A thin (110)-oriented layer of cadmium(II) oxide (~9 Å thick) was studied in HSE06@PBE, where its ionization energy equals 6.84 eV.
As measured, SiC (phase not stated) has an ionisation energy of 6.46 eV (p-type; sum of electron affinity and band gap). Within HSE06 hybrid DFT, a 2D form of hexagonal silicon carbide (P6̄m2, hexagonal) (3-layer) is found to have an ionization energy of 5.36 eV.
Within revPBE+D3(BJ), the beta-GaInO₃ (100) surface (19.4 Å thick) is found to have an ionization energy of 6.59 eV.
the tetragonal As₂OSr₄ (100) surface (I4/mmm, tetragonal) (12.2 Å thick) was studied in r2SCAN meta-GGA, where its ionization energy equals 2.67 eV.
the orthorhombic magnesium tantalate (010) surface (Pmn2₁, orthorhombic) (11.0 Å thick) was studied in HSE06@PBE, where its ionization energy equals 8.42 eV.
In experiments on Sn3N4 (Fd-3m), the ionisation energy is 5.9 eV (film). Within DFT (PBE), the (0001) surface of β-Sn3N4 (P63/m) (6.9 Å film) is found to have an ionization energy of 5.16 eV.
In experiments on the (110) surface of InP (F-43m), the ionisation energy is 5.69 eV (zincblende, (110) face, 300 K, photoemission). Within DFT (PBEsol), the (110) surface of zinc-blende InP (F-43m) (16.6 Å film) is found to have an ionization energy of 5.18 eV.
Within DFT (PBEsol), the rhombohedral AlGaP₂ (112̄0) surface (R3m, rhombohedral) (3.9 Å thick) is found to have an ionization energy of 5.81 eV.
the hexagonal CsLiS (112̄0) surface (P6₃/mmc, hexagonal) (8.5 Å thick) was studied in HSE06@PBE, where its ionization energy equals 4.33 eV.
the rocksalt calcium telluride (110) surface (4.5 Å thick) was studied in DFT (PBEsol), where its ionization energy equals 4.81 eV.
Within PBE+D3(BJ), a 2D form of S₂Se₃Sn₃Te is found to have an ionization energy of 5.42 eV.
In the lab, SnO2 (P42/mnm) shows an ionisation energy of 8.6 eV. Within DFT (PBE), the trigonal stannic oxide (0001) surface (P3₂21, trigonal) (6.4 Å thick) is found to have an ionization energy of 8.01 eV.
Within r2SCAN meta-GGA, the monoclinic GaIn₃Se₂Te₂ (100) surface (C2, monoclinic) (4.1 Å thick) (remark: doubtful: the cells may differ in a second way, such as a distortion that only some of them made, so their differences needn't come from the stated change) is found to have an ionization energy of 5.51 eV.
The (010) surface of AgInS2 (Pna21) (16.3 Å film) was studied in r2SCAN meta-GGA, where its ionization energy equals 6.03 eV.
Within r²SCAN+D4, a 2D form of monoclinic Sb₄Se₃Te₃ (Pm, monoclinic) (2-layer) (remark: doubtful) is found to have an ionization energy of 4.59 eV.
Within HSE06@PBE, the cristobalite-like germanium diselenide (110) surface (I4̄2d, tetragonal) (8.2 Å thick) is found to have an ionization energy of 6.67 eV.